Simulation summary

With PBEsol, we obtain for Sc2InGaN4 [No. 11] ((001) biaxial strain, ε = -2.4%) a cell volume per atom of 10.7 Å³/atom. With rVV10, we obtain for SbNbS4 [No. 187] a cell volume per atom of 21.8 Å³/atom. With PBE+D3(BJ), we obtain for NbMoS4 [P-6m2] (+1% uniaxial strain along [1-100]) a cell volume per atom of 18.0 Å³/atom. Calculations on TaNi3 [Pmmn] with PET-OMat-S (machine-learned potential) yield a cell volume per atom of 12.3 Å³/atom. Experimentally, it has a volume of 12.22 Å³/atom (diffraction).